In the lab, Fe3Ge (P63/mmc) shows an ordered moment of 2 μB (hexagonal kagome, Mn3Sn type, for Fe). LDA predicts that D019 Fe3Ge (P63/mmc) has a DOS within ~0.2 eV of EF of 0.994 states/eV per atom, a spin polarization near the Fermi level of -17.49 % and a maximum atom-resolved spin moment of 1.911 μB.
revM06 gives Al3BNP3 (Cm) ((010) plane strained biaxially by +2%, remaining dimensions unchanged) a calculated minimum direct energy gap of 2.173 eV and a median optical transition energy E_med of 7.221 eV.
PBEsol gives CdZn5Se2Te4 (P3m1) a cell volume per atom of 27 A^3/atom.
r²SCAN predicts that Pb3HgTe4 (P4/mmm) (at 2 GPa) has a calculated band gap of 0.0 eV.
vdW-DF-C09 predicts that LaLuO3 (lanthanum lutetium oxide) (P3m1) ((11-20) plane strained biaxially by +1.6%, remaining dimensions unchanged) has a hole eff. mass (directional harmonic avg.) of 1.099 m_0.
HSE12 predicts that Ca2Pd2Ag (C2/c) has a DOS within ~0.2 eV of EF of 0.261 states/eV per atom.
PBEsol gives Fe2Co2Pd3 (R3m) (+0.8% biaxial strain in the (0001) plane) a perpendicular strain ε⊥ along the (0001) normal of -0.750 %.
r²SCAN predicts that Na3PTe4 (Pmn21) has a formation energy from the elements of -0.6 eV atom⁻¹.